MN12-SX run on Zr5AlC2 (P-6m2) finished: density of states within about 0.2 eV of the Fermi level = 0.273 states/eV per atom
DFT (PBEsol) run on Nb3Au2 (I4/mmm), +3% axial strain in the [001] direction finished: density of states within about 0.2 eV of the Fermi level = 0.704 states/eV per atom, energy relative to the unstrained cell = 8.301 meV/atom, uniaxial stress, positive in tension = 4.867 GPa
DFT (PBEsol) run on NbZr2TiN2 (Amm2) finished: density of states within about 0.2 eV of the Fermi level = 0.459 states/eV per atom
DFT (PBEsol) run on Pt2IrNiSi4 (Pm) finished: density of states within about 0.2 eV of the Fermi level = 0.246 states/eV per atom
r2SCAN meta-GGA run on B2 InLa, with the lattice vectors of MgLa finished: density of states within about 0.2 eV of the Fermi level = 0.468 states/eV per atom, mean Fermi velocity = 4.177 10⁵ m/s, shear modulus (Hill average) = 21.51 GPa, Young's modulus (Hill average) = 56.24 GPa, elastic constant C11 = 60.69 GPa, elastic constant C12 = 42.63 GPa
r2SCAN meta-GGA run on L12 FePt3, +1.6% biaxial strain parallel to (001), zero out-of-plane strain (remark: not the ground state) finished: density of states within about 0.2 eV of the Fermi level = 0.570 states/eV per atom, mean Fermi velocity = 4.866 10⁵ m/s, spin polarisation near the Fermi level = -12.81 %, largest spin moment on one atom = 3.689 μB [measured: unstrained FePt3 (Pm-3m): ordered moment = 3.3 μB (for Fe, neutron diffraction)]
M11-L run on NbAlMo6 (P4/mmm), +1.5% (001) biaxial strain finished: density of states within about 0.2 eV of the Fermi level = 0.902 states/eV per atom
DFT (PBEsol) run on ordered LaCuAl0.5In0.5Ga2 (Pmm2) finished: density of states within about 0.2 eV of the Fermi level = 0.278 states/eV per atom
DFT (PBEsol) run on ErRu2GeC (Cmcm) finished: density of states within about 0.2 eV of the Fermi level = 1.792 states/eV per atom, spin polarisation near the Fermi level = -68.91 %, largest spin moment on one atom = 2.598 μB
MS-PBEl run on FeCoPt2Ni2 (P-6m2), at 4 GPa finished: density of states within about 0.2 eV of the Fermi level = 0.711 states/eV per atom, spin polarisation near the Fermi level = -59.21 %, largest spin moment on one atom = 3.084 μB
r2SCAN meta-GGA run on Ti3In (I4/mmm) finished: density of states within about 0.2 eV of the Fermi level = 0.797 states/eV per atom, mean Fermi velocity = 2.711 10⁵ m/s
r²SCAN+D3(BJ)-ATM run on V2Rh2In (I4/mmm), on the lattice of Ta2Rh2In finished: density of states within about 0.2 eV of the Fermi level = 0.877 states/eV per atom
r2SCAN meta-GGA run on ZnHg2SSe2 (P3m1) finished: density of states within about 0.2 eV of the Fermi level = 0.417 states/eV per atom
mBEEF run on Y4PtGa3 (Imm2), at 2 GPa finished: density of states within about 0.2 eV of the Fermi level = 0.644 states/eV per atom
WC run on CuTi (Pm-3m), with the lattice vectors of CuHf finished: density of states within about 0.2 eV of the Fermi level = 0.845 states/eV per atom, mean Fermi velocity = 2.896 10⁵ m/s, spin polarisation near the Fermi level = 3.33 %, largest spin moment on one atom = 0.536 μB
HSE06 hybrid DFT run on TiMnAu6 (C2/m) finished: density of states within about 0.2 eV of the Fermi level = 0.256 states/eV per atom, spin polarisation near the Fermi level = -10.21 %, largest spin moment on one atom = 4.601 μB
DFT (PBEsol) run on ordered GaAs0.4Sb0.6 (R-3m), with the lattice vectors of In5As2Sb3 finished: density of states within about 0.2 eV of the Fermi level = 0.585 states/eV per atom
r2SCAN meta-GGA run on Ru3MoN2 (P3m1), with the lattice vectors of Ta3MoN2 (remark: doubtful: a control may not isolate what it is meant to, or may not be quite as described) finished: density of states within about 0.2 eV of the Fermi level = 0.618 states/eV per atom
DFT (PBEsol) run on RuGe2 (P4/mmm) finished: density of states within about 0.2 eV of the Fermi level = 0.249 states/eV per atom, mean Fermi velocity = 3.283 10⁵ m/s, shear modulus (Hill average) = 72.28 GPa, Young's modulus (Hill average) = 186.4 GPa, elastic constant C11 = 277.9 GPa, elastic constant C12 = 71.30 GPa
optB88-vdW run on marcasite-type NiSe2 (Pnnm) finished: density of states within about 0.2 eV of the Fermi level = 0.609 states/eV per atom
PBEsol+SOC run on Fe4Ir2GaGe (P-4m2) finished: density of states within about 0.2 eV of the Fermi level = 0.565 states/eV per atom, largest spin moment on one atom = 2.772 μB, largest orbital moment on one atom, in size = 0.087 μB
DFT-LDA run on TiCoAl (P-62m) finished: density of states within about 0.2 eV of the Fermi level = 0.556 states/eV per atom, spin polarisation near the Fermi level = 9.71 %, largest spin moment on one atom = 0.206 μB
HSE06 hybrid DFT run on LaNi2Ge (Cmcm) finished: density of states within about 0.2 eV of the Fermi level = 0.546 states/eV per atom
WC run on La2CuAu3Sn4 (P-4m2) finished: density of states within about 0.2 eV of the Fermi level = 0.398 states/eV per atom